DFT results

Formula  Symmetry  System  Method  Result  measured
Hf1 O4 V1  Pmmn  at 8 GPa  LDA+U  magnetic moment per atom 0.17 μB/atom  -
gallium(III) arsenide (GaAs)  -  -1.5% uniaxial strain along [111]  revPBE  cell volume per atom 24.3 Å³ per atom  unstrained GaAs (F-43m): volume = 22.59 Å³/atom (diffraction)
Al2 Li1  Fm-3m  on the lattice of AuAl2  MS2  density of states within about 0.2 eV of the Fermi energy 0.370 states/eV per atom; average v_F 11.20 10⁵ m/s  -
Fe1 Mg3 O16 Rh8  Cm  -  PBE+U  a-axis lattice constant 10.59 Å; cell parameter along the b axis 6.096 Å; c 10.59 Å; conventional unit cell angle β 109.7 deg  -